## rhombohedral NbTaNa2O6 in No. 146
HSE06 results
theoretical band gap Eg: 5.9 eV

## orthorhombic KB4CN3 in No. 63
r²SCAN results
net magnetic moment μ: 0.0 μ_B/atom

## trigonal Zr5Y3CsN9 in No. 156
r²SCAN+rVV10 results
surface area fraction of the dominant form on the equilibrium crystal shape: 74 %
5 nm particle formation energy: -1.731 eV/atom
sphericity of the Wulff shape: 0.57

## tetragonal Al2Ca3Te2O12 in No. 142
r²SCAN results
net magnetic moment μ: 0.0 μ_B/atom

## In in P-6m2
r²SCAN+rVV10 results
average volume per atom: 27 Å³/atom
lab value: In (I4/mmm): volume 26.02 Å³/atom (diffraction)

## orthorhombic SnAs2O5 in No. 60
HSE06 results
theoretical direct band gap: 2.10 eV
theoretical E_gap with SO coupling: 2.11 eV

## Sc5Pd4Pt5ZnSn4 in I-4
LDA results
formation energy: -1.0 eV/atom

## Cu2MoTe4 in I-42m
r²SCAN results
ρ_calc: 6.00 g/cm3
energy above the lowest-energy combination of other phases: 31 meV/atom
cohesive energy per atom: 3.36 eV/atom

## WZnB in Cmcm
r²SCAN results
formation energy: -0.1 eV/atom

## CoAlTe3 in R3m
r²SCAN+rVV10 results
net magnetic moment μ: 0.0 μ_B/atom

## Sc2Os in I4/mmm
r²SCAN results
bulk modulus K: 82 GPa

## monoclinic AgLu23Ba12O48 in No. 6
r²SCAN results
ρ_calc: 8.64 g/cm3
energy above the lowest-energy combination of other phases: 57 meV/atom
cohesive energy per atom: 6.55 eV/atom

## orthorhombic SnTiPbO6 in No. 29
r²SCAN+rVV10 results
formation energy: -2.1 eV/atom

## rhombohedral Sn3Na2GeAs4 in No. 160
r²SCAN+rVV10 results
formation energy: -0.3 eV/atom

## cubic Au7Pt in No. 225
r²SCAN results
ρ_calc: 19.00 g/cm3
energy above the lowest-energy combination of other phases: 4 meV/atom
cohesive energy per atom: 3.70 eV/atom
electronic density of states at the Fermi level N(EF): 0.26 per eV per atom

## rhombohedral Rb2TiI6O18 in No. 148
r²SCAN results
formation energy: -0.9 eV/atom

## (0001) rhombohedral CuRu surface in No. 166, sites: 2
the study of adsorption in the RPA (on RPBE's orbitals and structures) results
RPA site energy difference for adsorbed H (atop minus most favorable other site): 0.69 eV
RPA energy of CO bound to a single surface atom minus that at its lowest-energy other site: -0.26 eV

## trigonal Zn2As2O7 in No. 147
r²SCAN+rVV10 results
net magnetic moment μ: 0.0 μ_B/atom

## alpha-V2Mg2O7
HSE06 results
formation energy: -2.6 eV/atom
lab value: V2Mg2O7 (phase not stated): formation enthalpy -2836 kJ/mol (298 K)

## (110) orthorhombic SnSbO4 surface in No. 65
r²SCAN+rVV10 results
work function: 4.7 eV

## rhombohedral MoGd15O24 in No. 148
HSE06 results
formation energy: -3.4 eV/atom

## cubic Al4TiSc in No. 216
r²SCAN results
shear modulus: 87 GPa
elastic modulus: 204 GPa

## monoclinic HgCu2GeTe2Se2 in No. 5
HSE06 results
theoretical direct band gap: 0.42 eV
theoretical E_gap with SO coupling: 0.30 eV

## triclinic Pb12O17 in No. 1
r²SCAN results
surface area fraction of the dominant form on the equilibrium crystal shape: 34 %

## orthorhombic SnCaGe in No. 63
r²SCAN+rVV10 results
net magnetic moment μ: 0.0 μ_B/atom

## rhombohedral InTi2N in No. 166
r²SCAN results
ρ_calc: 6.47 g/cm3
energy above the lowest-energy combination of other phases: 31 meV/atom
cohesive energy per atom: 5.32 eV/atom
electronic density of states at the Fermi level N(EF): 0.54 per eV per atom
lab value: InTi2N (hexagonal, P63/mmc): density 6.54 g/cm³ (X-ray density)

## monoclinic GaTlSe2
r²SCAN+rVV10 results
formation energy: -0.7 eV/atom

## calciotantite (Ta4CaO11)
r²SCAN results
ρ_calc: 7.58 g/cm3
energy above the lowest-energy combination of other phases: -13 meV/atom
cohesive energy per atom: 7.29 eV/atom
lab value: density 7.6 g/cm³ (X-ray density)

## tetragonal Tl2Pt in No. 140
r²SCAN+rVV10 results
ρ_calc: 15.16 g/cm3
energy above the lowest-energy combination of other phases: 14 meV/atom
cohesive energy per atom: 3.72 eV/atom
electronic density of states at the Fermi level N(EF): 0.36 per eV per atom

## RbGaC9Te2 in Pmna
r²SCAN+rVV10 results
formation energy: -0.2 eV/atom

## BaPd2Sn in Pmmn
r²SCAN results
shear modulus: 18 GPa
elastic modulus: 48 GPa

## bcc Ta
r²SCAN results
formation energy: 0.0 eV/atom